- ordered In₀.₅Ga₀.₅Te [P6̄m2]: PET-OMat-S+D3(BJ) (machine-learned potential) lowest zone-center optical phonon frequency (negative if imaginary) 20.86 cm^-1
- Ge1 O1 Se1 [P2₁3]: DFT-PBEsol (remark: doubtful) average DOS within approximately ±0.4 eV of the Fermi level 0.107 states/eV per atom
- Cs₂AgInCl₆ double perovskite, +1% uniaxial strain along [111]: DFT-PBEsol atomic volume 28.1 Å3/atom [expt.: unstrained Cs2AgInCl6 (Fm-3m): volume = 28.68 Å³/atom (213 K, diffraction)]
- willemite-II Si₃N₄ [I4̄3d], +2.25% shear strain between [001] and [110]: HSE06@PBE computed minimum vertical band gap 5.504 eV [expt.: unstrained Si3N4 (Fd-3m): band gap = 4.85 eV (powder, soft X-ray emission and absorption)]
- hexagonal Li3Sb [P63/mmc], at 4.5 GPa: MACE-MPA-0 (machine-learned potential) atomic volume 17.4 Å3/atom [expt.: Li3Sb (P63/mmc) at ambient pressure: volume = 19.88 Å³/atom (diffraction)]
- O3 Pb1 Ru1 [Pm3̄m]: PBE+rVV10L magnetic moment 0.30 μB/atom
- Al5NP2As2 [R3m]: DFT-r2SCAN atomic volume 19.3 Å3/atom
- Pb2MgH6 [I4/mmm]: PET-OMAD-S (machine-learned potential) heat of formation 0.28 eV/atom
- PbHfO3 [R3m], +2% biaxial strain in the (0001) plane: DFT (LDA) energy relative to the unstrained structure 9.768 meV per atom, average of the two in-plane principal stresses (tension taken as positive) 5.716 GPa
- K1 La1 O6 Ti2 [I4̄2m], -1% uniaxial strain along [001]: DFT-PBEsol atomic volume 11.7 Å3/atom
- wurtzite AlSb, +1% biaxial strain in the (11-20) plane: GLLB-SC hole conductivity effective mass (directional harmonic mean) 0.252 m₀ [expt.: unstrained AlSb (zincblende, F-43m): hole mass = 0.4 m_e (300 K)]
- MgZnSn2O6 [R3], at 4 GPa: DFT-r2SCAN hole conductivity effective mass (directional harmonic mean) 2.018 m₀